Relaxed structures from a DFT study of Bi on Mg's site in MgF2 (P42/mnm)

They can include metastable forms and reference structures, such as a clean host or a free molecule. Learned potentials proposed many of the starting structures, and made any amorphous part.

A periodic cell (BiF52Mg25, charge +1), relaxed in r2SCAN:
78
Lattice="9.2388 0 -3.0447 0 4.6194 -9.1341 4.6194 9.2388 0" pbc="T T T"
Mg 6.831 6.993 -10.596
F 10.156 8.296 -10.63
F 8.313 10.087 -10.638
Mg 11.447 11.455 -10.605
F 10.13 12.926 -10.634
F 8.218 5.61 -10.317
F 12.437 12.45 -9.151
Mg 4.608 4.64 -9.126
F 10.648 6.021 -9.148
F 1.603 6.123 -9.135
F 5.944 6.077 -9.096
F 3.274 7.903 -9.132
F 7.782 7.876 -9.103
Mg 9.229 9.19 -9.106
Mg 4.633 9.302 -9.141
F 10.594 10.603 -9.089
F 5.983 10.737 -9.131
F 7.784 12.512 -9.139
Mg 9.243 4.605 -8.957
F 12.954 10.183 -7.679
F 5.505 3.715 -7.623
F 3.712 5.549 -7.595
Mg 6.91 6.94 -7.583
Mg 11.536 6.932 -7.607
Mg 2.418 7.017 -7.561
F 10.14 8.309 -7.589
F 5.54 8.374 -7.632
F 8.32 10.128 -7.615
F 3.687 10.158 -7.615
Mg 6.986 11.533 -7.59
Mg 11.524 11.557 -7.612
F 8.306 5.535 -7.529
F 0.93 3.691 -7.444
F 3.24 3.22 -6.073
F 7.772 3.261 -6.096
Mg 4.617 4.634 -6.091
F 6.01 6.026 -6.076
F 10.604 5.977 -6.121
F 7.849 7.83 -6.072
Mg 9.228 9.233 -6.083
Mg 4.644 9.272 -6.13
F 6.05 10.643 -6.085
F 10.566 10.676 -6.11
Mg 9.206 4.591 -6.034
F 3.243 7.883 -6.037
F 12.848 10.228 -4.897
Mg 2.332 2.297 -4.56
Mg 6.83 2.363 -4.607
F 3.7 5.561 -4.586
Mg 11.446 6.84 -4.606
Mg 6.946 6.916 -4.569
F 5.565 8.331 -4.639
F 10.154 8.316 -4.571
F 0.903 3.664 -4.481
F 10.155 3.679 -4.548
F 5.515 3.758 -4.537
F 8.303 5.473 -4.514
F 8.36 10.153 -4.543
Mg 4.634 9.226 -3.206
F 3.254 3.261 -3.087
Mg 4.595 4.7 -3.061
Bi 9.12 0.131 -3.039
F 6.13 1.316 -3.035
F 1.438 1.387 -3.016
F 7.909 3.055 -3.034
Mg 9.225 4.553 -3.017
F 6.024 6.041 -3.042
F 10.574 5.964 -3.036
F 12.325 7.679 -3.038
F 3.217 7.819 -3.026
F 7.867 7.818 -3.046
Mg 9.252 9.215 -3.042
F 5.555 8.31 -1.673
Mg 2.424 2.397 -1.567
F 5.519 3.781 -1.555
F 3.766 0.951 -1.547
F 3.677 5.543 -1.528
Mg 6.984 6.897 -1.537

A periodic cell (BiF52Mg25, charge +3), relaxed in HSE06 with forces of up to 0.18 eV/Å left:
78
Lattice="9.2388 0 -3.0447 0 4.6194 -9.1341 4.6194 9.2388 0" pbc="T T T"
F 10.203 8.268 -10.664
F 10.148 12.924 -10.661
F 8.335 5.517 -10.648
Mg 6.781 7.062 -10.636
F 8.388 10.042 -10.618
Mg 11.412 11.433 -10.546
F 6.036 6.021 -9.16
F 10.623 5.991 -9.196
F 7.864 7.76 -9.16
Mg 4.596 9.295 -9.154
F 7.785 12.493 -9.153
F 12.457 12.493 -9.187
Mg 4.646 4.626 -9.139
F 1.413 6.01 -9.141
F 3.218 7.841 -9.149
Mg 9.291 9.114 -9.102
F 5.984 10.749 -9.145
Bi 4.624 13.855 -9.133
F 10.613 10.585 -9.046
Mg 9.24 4.615 -8.89
F 3.687 5.543 -7.653
F 5.532 8.368 -7.681
F 12.971 10.215 -7.695
F 0.909 3.718 -7.608
F 5.513 3.706 -7.613
Mg 6.915 6.941 -7.592
F 10.174 8.273 -7.572
F 8.378 10.052 -7.623
F 3.687 10.195 -7.644
Mg 7.096 11.43 -7.619
Mg 11.529 11.563 -7.584
F 8.284 5.501 -7.522
Mg 2.467 7.038 -7.524
F 10.608 5.959 -6.155
Mg 4.663 9.282 -6.166
F 3.197 3.244 -6.132
Mg 4.599 4.659 -6.113
F 5.998 6.04 -6.096
F 7.865 7.817 -6.082
Mg 9.264 9.198 -6.065
F 6.034 10.688 -6.146
F 7.829 3.17 -6.032
Mg 9.2 4.575 -6.012
F 3.255 7.899 -6.023
F 10.666 10.613 -6.046
Mg 11.396 6.819 -4.654
F 5.58 8.356 -4.658
Mg 2.334 2.294 -4.594
Mg 6.766 2.428 -4.559
F 5.485 3.806 -4.554
F 3.689 5.585 -4.606
Mg 2.312 6.929 -4.567
Mg 6.948 6.916 -4.586
F 12.953 10.14 -4.572
F 8.35 10.151 -4.565
F 0.892 3.642 -4.482
F 10.176 3.663 -4.534
F 8.331 5.489 -4.497
F 10.176 8.314 -4.525
Mg 4.624 9.241 -3.289
F 3.25 3.272 -3.132
Mg 4.571 4.744 -3.076
F 1.405 1.364 -2.99
F 6.079 1.363 -3.025
F 7.881 3.105 -3.033
Mg 9.267 4.562 -3.024
F 10.645 6.016 -3.029
F 5.998 6.099 -3.018
F 7.827 7.836 -3.018
F 12.45 7.848 -3.038
F 3.24 7.867 -2.982
Mg 9.216 9.231 -3.039
Mg 2.452 2.424 -1.633
F 5.475 3.816 -1.561
F 3.715 0.934 -1.517
F 3.66 5.59 -1.514
Mg 7.081 6.797 -1.541
F 5.526 8.342 -1.528

A periodic cell (BiF52Mg25, charge +2, net moment 1 μB), relaxed in HSE06 with forces of up to 0.12 eV/Å left:
78
Lattice="9.2388 0 -3.0447 0 4.6194 -9.1341 4.6194 9.2388 0" pbc="T T T"
F 10.183 8.285 -10.652
Mg 6.82 7.015 -10.625
F 8.351 10.061 -10.63
Mg 11.434 11.443 -10.58
F 10.134 12.917 -10.648
F 8.293 5.55 -10.5
F 10.639 6.005 -9.169
F 12.445 12.467 -9.167
Mg 4.629 4.627 -9.134
F 6.006 6.034 -9.135
F 1.503 6.08 -9.14
F 7.836 7.803 -9.137
F 3.248 7.862 -9.142
Mg 9.266 9.149 -9.108
Mg 4.617 9.288 -9.149
F 10.608 10.592 -9.075
F 5.978 10.747 -9.14
F 7.775 12.502 -9.146
Mg 9.243 4.607 -8.928
F 5.541 8.367 -7.658
F 12.963 10.191 -7.683
F 5.508 3.704 -7.619
F 3.702 5.542 -7.627
Mg 6.916 6.936 -7.593
F 10.161 8.287 -7.585
F 8.353 10.086 -7.624
F 3.692 10.172 -7.631
Mg 7.044 11.471 -7.601
Mg 11.527 11.556 -7.604
F 0.933 3.688 -7.491
F 8.298 5.512 -7.536
Mg 2.437 7.02 -7.546
F 3.225 3.222 -6.101
F 7.81 3.203 -6.069
Mg 4.611 4.64 -6.102
F 6.008 6.026 -6.092
F 10.611 5.968 -6.138
F 7.858 7.82 -6.082
Mg 9.25 9.21 -6.077
Mg 4.654 9.269 -6.148
F 10.63 10.633 -6.079
F 6.047 10.653 -6.111
Mg 9.209 4.581 -6.029
F 3.251 7.882 -6.038
F 12.915 10.173 -4.722
Mg 2.336 2.291 -4.575
Mg 6.812 2.384 -4.582
F 5.507 3.767 -4.55
F 3.7 5.564 -4.594
Mg 11.428 6.828 -4.63
Mg 2.31 6.925 -4.567
Mg 6.948 6.911 -4.582
F 5.569 8.337 -4.645
F 10.163 8.308 -4.551
F 8.358 10.146 -4.557
F 0.901 3.653 -4.49
F 10.17 3.672 -4.546
F 8.32 5.479 -4.515
Mg 4.628 9.232 -3.248
F 3.253 3.258 -3.104
Mg 4.591 4.706 -3.069
Bi 9.221 0.017 -3.044
F 6.103 1.338 -3.032
F 1.423 1.375 -3.01
F 7.895 3.085 -3.037
Mg 9.248 4.559 -3.027
F 10.614 5.986 -3.036
F 6.018 6.056 -3.037
F 3.227 7.839 -3.009
F 7.851 7.82 -3.038
F 12.369 7.763 -3.038
Mg 9.235 9.22 -3.043
Mg 2.433 2.404 -1.598
F 5.508 3.787 -1.553
F 5.555 8.311 -1.641
F 3.737 0.934 -1.532
F 3.677 5.56 -1.522
Mg 7.036 6.839 -1.546

A periodic cell (BiF52Mg25, charge +1), relaxed in HSE06 with forces of up to 0.24 eV/Å left:
78
Lattice="9.2388 0 -3.0447 0 4.6194 -9.1341 4.6194 9.2388 0" pbc="T T T"
F 10.177 8.317 -10.651
Mg 6.881 6.958 -10.638
F 8.336 10.083 -10.625
Mg 11.434 11.464 -10.616
F 10.094 12.911 -10.631
F 8.313 5.539 -10.517
F 10.645 6.04 -9.153
Mg 4.635 9.3 -9.159
F 12.42 12.47 -9.163
Mg 4.607 4.643 -9.135
F 5.993 6.038 -9.133
F 1.523 6.167 -9.142
F 7.838 7.816 -9.135
F 3.284 7.894 -9.145
Mg 9.262 9.163 -9.118
F 10.608 10.601 -9.097
F 5.953 10.799 -9.145
F 7.728 12.536 -9.142
Bi 4.732 13.738 -9.146
Mg 9.226 4.633 -8.969
F 5.557 8.381 -7.664
F 12.959 10.189 -7.698
F 5.499 3.704 -7.636
F 3.702 5.541 -7.608
Mg 6.915 6.94 -7.609
Mg 2.41 7.019 -7.58
F 10.159 8.3 -7.596
F 8.343 10.105 -7.641
F 3.704 10.183 -7.632
Mg 7.025 11.494 -7.567
Mg 11.528 11.559 -7.619
F 8.298 5.525 -7.544
F 1.003 3.635 -7.292
F 3.291 3.182 -6.069
F 7.811 3.214 -6.096
Mg 4.632 4.624 -6.095
F 6.009 6.028 -6.107
F 10.619 5.978 -6.135
F 7.846 7.834 -6.101
F 3.249 7.877 -6.063
Mg 9.242 9.223 -6.089
Mg 4.652 9.264 -6.149
F 6.085 10.598 -6.079
F 10.621 10.637 -6.105
Mg 9.215 4.589 -6.049
F 12.934 10.161 -4.726
Mg 2.336 2.303 -4.565
Mg 6.876 2.325 -4.592
F 5.54 3.727 -4.564
F 10.168 3.7 -4.565
F 3.72 5.548 -4.588
Mg 11.44 6.843 -4.615
Mg 2.32 6.925 -4.57
Mg 6.946 6.918 -4.595
F 5.547 8.326 -4.649
F 10.146 8.311 -4.584
F 8.355 10.142 -4.555
F 0.905 3.679 -4.501
F 8.318 5.485 -4.55
Mg 4.615 9.254 -3.224
F 3.263 3.251 -3.083
Mg 4.63 4.664 -3.072
F 6.07 5.984 -3.075
F 7.909 7.786 -3.082
Mg 9.25 9.219 -3.053
F 6.075 1.35 -3.04
F 1.422 1.41 -3.03
F 7.874 3.124 -3.047
Mg 9.224 4.561 -3.039
F 10.585 5.958 -3.046
F 12.265 7.746 -3.045
F 3.209 7.837 -3.033
F 5.629 8.256 -1.852
Mg 2.408 2.402 -1.57
Mg 7.023 6.867 -1.587
F 3.726 0.931 -1.544
F 5.548 3.767 -1.539
F 3.705 5.561 -1.545

A periodic cell (BiF52Mg25, net moment 1 μB), relaxed in HSE06 with forces of up to 0.28 eV/Å left:
78
Lattice="9.2388 0 -3.0447 0 4.6194 -9.1341 4.6194 9.2388 0" pbc="T T T"
F 10.146 8.275 -10.653
Mg 6.881 6.93 -10.629
F 8.336 10.111 -10.639
Mg 11.449 11.484 -10.618
F 10.085 12.907 -10.599
F 8.17 5.495 -10.264
Mg 4.657 9.297 -9.164
Bi 0.007 4.622 -9.124
Mg 4.587 4.66 -9.126
F 1.776 6.015 -9.138
F 5.928 6.088 -9.1
F 10.634 6.074 -9.117
F 3.272 7.928 -9.138
F 7.804 7.85 -9.119
Mg 9.232 9.182 -9.123
F 10.609 10.585 -9.114
F 6.037 10.696 -9.148
F 12.445 12.413 -9.126
F 7.792 12.517 -9.136
Mg 9.234 4.617 -8.933
F 3.722 10.206 -7.656
F 12.949 10.168 -7.727
F 5.526 3.721 -7.646
Mg 6.912 6.93 -7.603
Mg 2.411 6.991 -7.574
F 10.148 8.319 -7.595
F 5.54 8.367 -7.648
F 8.316 10.131 -7.643
Mg 11.523 11.541 -7.618
Mg 6.978 11.557 -7.589
F 8.31 5.529 -7.495
F 3.755 5.554 -7.548
F 1.08 3.747 -7.204
Mg 4.646 9.28 -6.167
F 3.332 3.158 -6.058
F 7.794 3.233 -6.101
Mg 4.662 4.602 -6.083
F 6.037 6.01 -6.081
F 10.63 5.962 -6.115
F 7.836 7.842 -6.106
F 3.242 7.89 -6.071
Mg 9.209 9.251 -6.104
F 6.078 10.619 -6.085
F 10.538 10.695 -6.13
Mg 9.225 4.573 -6.021
F 12.789 10.102 -4.986
F 5.563 8.322 -4.694
Mg 2.348 2.311 -4.57
Mg 6.892 2.296 -4.598
F 3.723 5.534 -4.591
Mg 2.316 6.926 -4.571
Mg 6.961 6.921 -4.584
Mg 11.461 6.862 -4.613
F 10.118 8.3 -4.639
F 10.148 3.646 -4.531
F 0.922 3.684 -4.46
F 5.554 3.721 -4.544
F 8.332 5.486 -4.539
F 8.345 10.132 -4.541
Mg 4.638 9.234 -3.258
F 6.08 1.336 -3.051
F 1.426 1.438 -3.06
F 3.261 3.267 -3.073
Mg 4.639 4.67 -3.064
F 6.068 6.003 -3.068
F 3.237 7.777 -3.07
F 7.943 7.766 -3.087
Mg 9.284 9.193 -3.06
F 7.832 3.159 -3.039
Mg 9.215 4.556 -3.023
F 10.599 5.926 -3.048
F 12.098 7.837 -3.048
F 5.698 8.357 -1.923
F 3.788 0.946 -1.588
Mg 2.423 2.37 -1.568
Mg 6.989 6.923 -1.558
F 5.534 3.742 -1.548
F 3.725 5.578 -1.535

A periodic cell (BiF52Mg25, charge -1), relaxed in HSE06:
78
Lattice="9.2388 0 -3.0447 0 4.6194 -9.1341 4.6194 9.2388 0" pbc="T T T"
F 10.124 12.923 -10.657
Mg 6.878 6.952 -10.627
F 10.152 8.317 -10.612
F 8.339 10.13 -10.637
Mg 11.477 11.452 -10.574
F 8.26 5.628 -10.299
F 1.498 6.299 -9.199
F 3.273 7.907 -9.161
Mg 4.622 9.29 -9.155
F 6.029 10.647 -9.151
Mg 4.599 4.618 -9.139
F 5.964 6.041 -9.106
F 10.685 5.99 -9.13
F 7.774 7.905 -9.117
Mg 9.231 9.209 -9.113
F 10.612 10.593 -9.075
F 7.825 12.451 -9.147
F 12.314 12.513 -9.098
Mg 9.25 4.572 -8.982
F 12.98 10.176 -7.813
F 5.451 3.677 -7.656
F 5.517 8.298 -7.671
F 3.709 5.532 -7.606
F 8.383 5.625 -7.567
Mg 6.93 6.932 -7.613
Mg 2.37 6.969 -7.608
F 10.129 8.296 -7.6
F 3.708 10.107 -7.594
F 8.36 10.14 -7.634
Mg 6.954 11.51 -7.587
Mg 11.557 11.564 -7.563
F 5.535 12.417 -6.776
F 7.552 3.574 -6.159
F 3.334 3.164 -6.07
Mg 4.66 4.598 -6.098
F 6.026 6.023 -6.1
F 10.627 6.016 -6.102
F 3.231 7.837 -6.087
F 7.837 7.838 -6.077
Mg 4.682 9.197 -6.146
Mg 9.227 9.248 -6.08
F 10.596 10.654 -6.102
Mg 9.169 4.653 -6.029
F 6.287 10.293 -6.034
F 8.449 1.531 -5.388
Mg 2.31 2.299 -4.632
Mg 6.942 2.327 -4.587
F 10.153 3.758 -4.579
F 3.738 5.552 -4.585
Mg 2.317 6.928 -4.569
Mg 6.929 6.931 -4.562
Mg 11.482 6.874 -4.582
F 5.472 8.233 -4.609
F 10.148 8.311 -4.563
F 5.526 3.71 -4.537
F 8.335 5.559 -4.506
F 8.421 10.175 -4.544
F 0.869 3.67 -4.353
Mg 4.617 9.3 -3.193
F 1.589 1.319 -3.107
F 3.248 3.263 -3.106
Mg 4.633 4.64 -3.068
F 6.077 5.963 -3.056
F 7.884 7.823 -3.064
Bi 9.202 0.005 -3.043
F 6.019 1.416 -3.025
F 7.828 3.214 -3.014
Mg 9.228 4.569 -3.02
F 10.576 5.945 -3.017
F 12.35 7.532 -2.991
F 3.172 7.878 -3.047
Mg 9.251 9.245 -3.041
F 5.579 8.248 -1.858
Mg 2.369 2.396 -1.613
F 3.703 5.535 -1.572
F 3.736 0.937 -1.519
F 5.516 3.736 -1.534
Mg 6.964 6.915 -1.544

A periodic cell (BiF52Mg25, charge -2, net moment 1 μB), relaxed in HSE06 with forces of up to 0.28 eV/Å left:
78
Lattice="9.2388 0 -3.0447 0 4.6194 -9.1341 4.6194 9.2388 0" pbc="T T T"
Mg 6.844 6.99 -10.606
F 10.126 8.402 -10.61
F 8.281 10.142 -10.643
Mg 11.478 11.564 -10.6
F 10.093 12.984 -10.562
F 8.147 5.604 -10.399
Mg 4.617 9.397 -9.154
Mg 4.507 4.666 -9.106
Mg 9.234 4.661 -9.077
F 5.89 6.1 -9.091
F 10.572 6.133 -9.102
F 1.46 6.223 -9.124
F 3.295 7.893 -9.088
F 7.79 7.881 -9.08
Mg 9.182 9.271 -9.103
F 10.592 10.664 -9.1
F 7.789 12.453 -9.101
F 12.432 12.468 -9.02
F 6.402 10.318 -8.839
F 12.908 10.157 -7.661
F 5.477 3.747 -7.623
F 8.273 5.57 -7.584
Mg 2.282 6.974 -7.617
Mg 6.872 6.956 -7.59
Mg 11.523 6.973 -7.617
F 5.459 8.301 -7.574
F 10.158 8.383 -7.597
F 3.687 10.169 -7.577
Mg 11.504 11.561 -7.569
F 3.663 5.533 -7.54
F 8.469 10.193 -7.518
Mg 7.052 11.529 -7.502
F 1.219 3.666 -7.08
F 7.703 3.375 -6.12
Mg 4.626 4.639 -6.067
Mg 9.183 4.654 -6.074
F 6 6.04 -6.061
F 10.492 6.128 -6.143
F 7.826 7.849 -6.087
F 3.198 7.863 -6.081
Mg 4.612 9.249 -6.098
F 10.557 10.717 -6.057
F 3.407 3.119 -5.973
Mg 9.249 9.238 -6.04
F 6.085 10.562 -6.019
F 8.251 1.183 -4.938
Mg 2.309 2.328 -4.558
Mg 6.886 2.393 -4.558
F 10.097 3.765 -4.568
F 3.639 5.524 -4.583
F 8.284 5.518 -4.559
Mg 11.467 6.85 -4.586
F 5.509 8.333 -4.62
F 10.139 8.333 -4.577
F 0.929 3.787 -4.473
F 5.525 3.779 -4.527
Mg 6.925 6.966 -4.528
F 8.296 10.077 -4.515
F 1.352 1.555 -3.095
F 3.308 3.109 -3.084
F 6.004 5.974 -3.106
F 8.015 7.679 -3.078
F 3.235 7.802 -3.07
Mg 4.644 9.315 -3.069
F 6.004 1.417 -3.028
F 7.788 3.24 -2.996
Mg 4.532 4.646 -3.042
Mg 9.192 4.619 -3.021
F 10.557 6.03 -2.996
Bi 13.252 8.553 -3.022
Mg 9.226 9.204 -3.009
F 5.969 8.504 -2.01
F 3.224 5.165 -1.693
F 3.699 0.936 -1.53
Mg 2.29 2.363 -1.509
F 5.503 3.818 -1.521
Mg 6.792 6.879 -1.461
F 4.786 6.633 -0.941

A periodic cell (BiF52Mg25, charge -3), relaxed in HSE06 with forces of up to 0.18 eV/Å left:
78
Lattice="9.2388 0 -3.0447 0 4.6194 -9.1341 4.6194 9.2388 0" pbc="T T T"
Mg 6.836 6.986 -10.617
F 10.134 8.415 -10.625
F 8.266 10.123 -10.628
Mg 11.536 11.553 -10.588
F 10.129 12.994 -10.558
F 8.13 5.602 -10.467
Mg 9.234 4.63 -9.183
Mg 4.515 4.658 -9.109
F 5.889 6.102 -9.096
F 1.455 6.206 -9.128
F 10.483 6.23 -9.107
F 3.305 7.865 -9.095
F 7.779 7.888 -9.09
Mg 9.187 9.27 -9.104
Mg 4.593 9.404 -9.134
F 10.59 10.67 -9.088
F 7.825 12.431 -9.118
F 12.441 12.452 -8.958
F 6.359 10.349 -8.802
F 5.464 3.735 -7.627
F 8.277 5.574 -7.635
Mg 6.872 6.944 -7.598
Mg 2.275 6.957 -7.619
Mg 11.486 6.964 -7.629
F 5.471 8.301 -7.555
F 10.151 8.414 -7.588
F 12.896 10.125 -7.617
F 3.695 5.547 -7.537
F 3.617 10.044 -7.531
F 8.435 10.194 -7.533
Mg 11.511 11.547 -7.535
Mg 7.024 11.588 -7.506
F 1.542 3.915 -6.95
F 7.613 3.466 -6.124
Mg 4.622 4.616 -6.054
Mg 9.162 4.656 -6.104
F 5.998 6.037 -6.061
F 10.464 6.142 -6.149
F 3.207 7.822 -6.074
F 7.822 7.851 -6.105
Mg 4.608 9.231 -6.051
Mg 9.219 9.266 -6.043
F 6.029 10.629 -6.039
F 10.557 10.712 -6.03
F 3.524 3.003 -5.935
F 8.334 1.387 -4.976
Mg 2.303 2.336 -4.559
F 10.067 3.752 -4.581
F 3.596 5.494 -4.59
F 8.294 5.529 -4.582
Mg 11.464 6.898 -4.583
F 5.528 8.343 -4.597
F 10.112 8.345 -4.606
Mg 6.876 2.419 -4.536
F 0.903 3.772 -4.473
F 5.51 3.796 -4.484
Mg 6.941 6.986 -4.531
F 8.254 10.044 -4.501
F 6.055 5.942 -3.161
F 1.376 1.527 -3.097
F 3.308 3.114 -3.08
F 8.082 7.632 -3.086
F 3.228 7.774 -3.136
F 5.97 1.439 -3.034
F 7.768 3.278 -2.976
Mg 9.191 4.635 -3.036
Mg 4.506 4.699 -2.998
F 10.525 6.045 -2.983
Bi 13.31 8.408 -3.042
Mg 9.237 9.188 -3.008
Mg 4.613 9.289 -2.919
F 6.072 8.481 -2.042
F 3.114 5.134 -1.683
F 3.708 0.932 -1.529
Mg 2.274 2.355 -1.517
F 5.484 3.817 -1.504
Mg 6.792 6.845 -1.462
F 4.825 6.495 -1.126

A periodic cell (BiF52Mg25, charge -4, net moment 1 μB), relaxed in HSE06 with forces of up to 0.16 eV/Å left:
78
Lattice="9.2388 0 -3.0447 0 4.6194 -9.1341 4.6194 9.2388 0" pbc="T T T"
Mg 6.819 7.01 -10.599
F 10.099 8.391 -10.624
F 8.252 10.125 -10.607
Mg 11.516 11.568 -10.568
F 10.077 12.974 -10.511
F 8.267 5.936 -10.263
Mg 9.2 4.627 -9.271
Mg 4.511 9.441 -9.157
Mg 4.483 4.657 -9.091
F 5.886 6.071 -9.08
F 1.496 6.168 -9.148
F 10.549 6.185 -9.07
Mg 9.179 9.27 -9.105
F 10.582 10.661 -9.058
F 7.813 12.419 -9.124
F 3.292 7.84 -9.034
F 7.683 8.021 -9.034
F 7.804 3.219 -8.909
F 6.226 10.437 -8.792
F 5.446 3.721 -7.606
F 8.287 5.585 -7.614
Mg 2.243 6.926 -7.606
Mg 6.865 6.946 -7.615
Mg 11.502 6.964 -7.623
F 10.134 8.408 -7.598
F 12.905 10.123 -7.597
F 3.693 5.537 -7.507
F 5.455 8.306 -7.542
F 3.582 10.033 -7.483
F 8.409 10.211 -7.541
Mg 11.514 11.539 -7.513
Mg 6.997 11.601 -7.512
F 1.529 3.925 -7.005
F 10.509 6.119 -6.164
F 7.609 3.47 -6.106
Mg 9.19 4.64 -6.136
F 6.016 6.031 -6.084
F 3.198 7.821 -6.073
F 7.823 7.883 -6.139
Mg 9.216 9.277 -6.056
Mg 4.632 4.615 -6.024
Mg 4.604 9.225 -6.038
F 6.028 10.629 -6.025
F 10.545 10.713 -6.027
F 3.488 3.021 -5.934
F 8.315 1.384 -4.986
F 8.397 5.58 -4.651
F 10.02 3.705 -4.576
Mg 11.479 6.87 -4.555
Mg 7.005 7.012 -4.575
F 5.545 8.324 -4.612
F 10.117 8.343 -4.643
Mg 2.305 2.326 -4.541
Mg 6.871 2.414 -4.518
F 0.903 3.748 -4.506
F 5.472 3.744 -4.48
F 3.649 5.519 -4.548
F 8.27 10.05 -4.497
F 6.276 5.82 -3.328
F 3.223 7.799 -3.174
F 1.383 1.52 -3.074
F 3.296 3.148 -3.087
F 8.136 7.643 -3.125
F 5.972 1.443 -3.019
F 7.728 3.317 -2.986
Mg 9.157 4.647 -3.049
Bi 13.207 8.385 -3.012
Mg 9.282 9.18 -3.001
Mg 4.558 4.757 -2.932
F 10.47 6.042 -2.931
Mg 4.609 9.247 -2.846
F 6.122 8.436 -2.101
F 2.991 5.045 -1.578
F 3.721 0.945 -1.536
Mg 2.298 2.388 -1.507
F 5.411 3.699 -1.47
F 4.94 6.132 -1.54
Mg 6.768 6.807 -1.49

A periodic cell (BiF52Mg25, charge +3), relaxed in DD-RSH-CAM with forces of up to 0.68 eV/Å left:
78
Lattice="9.2388 0 -3.0447 0 4.6194 -9.1341 4.6194 9.2388 0" pbc="T T T"
F 8.35 5.502 -10.689
F 10.198 8.268 -10.663
F 10.151 12.934 -10.659
Mg 6.766 7.078 -10.637
F 8.411 10.04 -10.623
Mg 11.415 11.437 -10.543
F 6.033 6.037 -9.164
F 10.623 5.99 -9.191
F 3.201 7.83 -9.152
F 7.846 7.77 -9.162
Mg 4.588 9.293 -9.151
F 7.801 12.463 -9.152
F 12.46 12.49 -9.181
Mg 4.646 4.63 -9.139
F 1.384 5.986 -9.143
Mg 9.293 9.115 -9.102
F 6.011 10.728 -9.148
F 10.625 10.594 -9.049
Mg 9.239 4.613 -8.881
F 0.89 3.73 -7.652
F 3.689 5.542 -7.65
F 5.513 8.371 -7.675
F 12.97 10.203 -7.692
F 5.511 3.721 -7.615
Mg 6.912 6.942 -7.593
F 10.173 8.275 -7.577
F 8.395 10.045 -7.619
F 3.691 10.19 -7.642
Mg 7.108 11.412 -7.621
Mg 11.522 11.562 -7.577
F 8.298 5.502 -7.524
Mg 2.459 7.033 -7.529
Mg 4.659 9.281 -6.165
F 3.198 3.228 -6.139
Mg 4.596 4.663 -6.115
F 6.007 6.044 -6.096
F 10.618 5.972 -6.145
F 7.856 7.813 -6.082
Mg 9.267 9.194 -6.063
F 6.047 10.681 -6.148
F 7.815 3.177 -6.03
Mg 9.204 4.577 -6.012
F 3.244 7.885 -6.034
F 10.664 10.63 -6.039
F 5.564 8.355 -4.654
Mg 2.341 2.295 -4.601
Mg 6.756 2.445 -4.557
F 5.468 3.812 -4.558
F 3.689 5.582 -4.602
Mg 11.404 6.824 -4.65
Mg 2.312 6.929 -4.567
Mg 6.95 6.915 -4.585
F 8.352 10.136 -4.563
F 0.893 3.654 -4.485
F 10.172 3.667 -4.536
F 8.349 5.487 -4.503
F 10.173 8.315 -4.527
F 12.971 10.128 -4.526
Mg 4.624 9.244 -3.295
F 3.238 3.263 -3.128
Mg 4.569 4.742 -3.076
F 1.404 1.368 -2.998
F 6.063 1.393 -3.025
F 7.85 3.131 -3.03
Mg 9.275 4.564 -3.027
F 10.662 6.027 -3.027
F 6.017 6.087 -3.016
F 7.83 7.82 -3.014
F 3.24 7.867 -2.987
F 12.479 7.872 -3.036
Mg 9.216 9.227 -3.038
Mg 2.447 2.419 -1.635
F 5.452 3.818 -1.555
F 3.713 0.924 -1.519
F 3.665 5.589 -1.515
Mg 7.096 6.779 -1.541
F 5.513 8.354 -1.488
Bi 0.011 0.007 -0.005

A periodic cell (BiF52Mg25, charge +2, net moment 1 μB), relaxed in DD-RSH-CAM with forces of up to 0.17 eV/Å left:
78
Lattice="9.2388 0 -3.0447 0 4.6194 -9.1341 4.6194 9.2388 0" pbc="T T T"
F 10.18 8.29 -10.652
Mg 6.817 7.023 -10.627
F 8.37 10.063 -10.633
Mg 11.442 11.452 -10.584
F 10.135 12.928 -10.649
F 8.311 5.535 -10.536
F 10.643 6.009 -9.164
F 12.443 12.46 -9.157
Mg 4.631 4.629 -9.135
F 6.012 6.043 -9.14
F 1.474 6.063 -9.141
F 7.827 7.806 -9.139
F 3.234 7.853 -9.144
Mg 9.269 9.151 -9.109
Mg 4.609 9.283 -9.147
F 10.62 10.603 -9.083
F 6.001 10.726 -9.142
F 7.785 12.477 -9.144
Mg 9.239 4.609 -8.934
F 5.525 8.368 -7.654
F 12.964 10.177 -7.678
F 5.505 3.716 -7.619
F 3.705 5.538 -7.628
Mg 6.915 6.937 -7.594
Mg 2.427 7.013 -7.554
F 10.159 8.292 -7.588
F 8.367 10.08 -7.619
F 3.697 10.166 -7.63
Mg 7.051 11.457 -7.602
Mg 11.524 11.555 -7.599
F 0.918 3.7 -7.523
F 8.311 5.509 -7.541
F 3.22 3.211 -6.107
F 7.806 3.2 -6.066
Mg 4.608 4.644 -6.104
F 6.016 6.032 -6.092
F 10.622 5.982 -6.125
F 7.848 7.816 -6.083
F 3.241 7.867 -6.051
Mg 9.254 9.205 -6.074
Mg 4.65 9.265 -6.145
F 10.637 10.641 -6.073
F 6.053 10.654 -6.114
Mg 9.212 4.584 -6.032
F 12.933 10.16 -4.684
Mg 2.338 2.293 -4.579
Mg 6.809 2.394 -4.58
F 5.494 3.77 -4.556
F 3.703 5.557 -4.59
Mg 11.438 6.836 -4.622
Mg 2.311 6.924 -4.566
Mg 6.948 6.912 -4.581
F 5.554 8.341 -4.636
F 8.359 10.134 -4.558
F 0.899 3.67 -4.498
F 10.165 3.68 -4.548
F 8.336 5.479 -4.52
F 10.159 8.31 -4.549
Mg 4.625 9.236 -3.242
F 3.242 3.246 -3.096
Mg 4.591 4.701 -3.068
Bi 9.22 0.014 -3.046
F 1.423 1.385 -3.02
F 6.087 1.366 -3.034
F 7.869 3.111 -3.035
Mg 9.256 4.565 -3.029
F 6.031 6.05 -3.035
F 10.63 5.995 -3.033
F 3.221 7.836 -3.015
F 7.846 7.809 -3.034
F 12.394 7.783 -3.037
Mg 9.233 9.218 -3.042
Mg 2.423 2.395 -1.594
F 5.54 8.324 -1.612
F 3.732 0.922 -1.53
F 5.492 3.785 -1.548
F 3.682 5.556 -1.524
Mg 7.043 6.828 -1.545
